Computed values

Ag2 Au1 F8 Tl1 [P-1, #2] was studied in DFT (r2SCAN), where its average volume per atom equals 14.9 A^3/atom. Within DFT (r2SCAN), Ag1 La5 Ru1 [C2/c, #15] is found to have an average volume per atom of 31.2 A^3/atom. F6 In3 Sc1 [I4/m, #87] was studied in DFT (r2SCAN), where its average volume per atom equals 18.4 A^3/atom. F5 Nb1 O2 [Imm2, #44] was studied in r2SCAN+rVV10, where its average volume per atom equals 15.1 A^3/atom. Within r2SCAN+rVV10, Cl3 Cu1 I1 Tl2 [Immm, #71] is found to have an average volume per atom of 29.0 A^3/atom. Within DFT (r2SCAN), B4 Rh1 Y1 [I4/mmm, #139] is found to have an average volume per atom of 10.8 A^3/atom. Cs1 O4 Os1 Tl1 [I-4, #82] was studied in r2SCAN+rVV10, where its average volume per atom equals 25.1 A^3/atom. Mn1 Rb2 S4 Sn1 [I-4, #82] was studied in r2SCAN+rVV10, where its average volume per atom equals 28.4 A^3/atom. Within DFT (r2SCAN), Ag1 Hg1 La1 [P-6m2, #187] is found to have an average volume per atom of 25.4 A^3/atom. Within DFT (r2SCAN), Ga3 Rh2 Sc1 [Cmcm, #63] is found to have an average volume per atom of 16.3 A^3/atom. Within DFT (r2SCAN), In5 Pd4 Rh1 [P4/mmm, #123] is found to have an average volume per atom of 17.2 A^3/atom. Bi1 S4 Sr3 [I4/mmm, #139] was studied in r2SCAN+rVV10, where its average volume per atom equals 26.9 A^3/atom. Au2 Ba1 Ga2 Mg2 [R-3m, #166] was studied in DFT (r2SCAN), where its average volume per atom equals 23.2 A^3/atom. Within r2SCAN+rVV10, Ba3 Bi1 Cl3 O3 [Pnma, #62] is found to have an average volume per atom of 25.2 A^3/atom. In experiments on it, the volume is 25.55 Å³/atom (diffraction). Within r2SCAN+rVV10, Cs3Ce2DyS6 [C2/m] is found to have an average volume per atom of 30.5 A^3/atom. Within DFT (r2SCAN), Pt4 Sc3 Sn4 [Immm, #71] is found to have an average volume per atom of 20.1 A^3/atom.